Calculated properties

rock salt magnesium oxide, +2.4% biaxial strain in the (001) plane; GGA-PBE (remark: without LO-TO splitting); highest zone-center phonon frequency: 427 cm-1; vs measured: unstrained MgO (rocksalt, Fm-3m): highest zone-centre phonon = 396 cm⁻¹ (single crystal, 300 K, infrared spectroscopic ellipsometry)